{"formula": "Ba2HfTiO6", "sg": "Fm-3m", "xc": "HSE06", "calculated band gap [eV]": 3.99, "measured": "BaHf0.5Ti0.5O3 (alloy, amorphous): optical gap 4.6 eV (film, spectroscopic ellipsometry)"}
{"formula": "wurtzite zinc telluride", "sg": "P63mc", "xc": "HSE06", "calculated band gap [eV]": 2.33, "measured": "ZnTe (P63mc): band gap 2.3 eV (nanostructure, micro-photoluminescence of single nanowires at room temperature)"}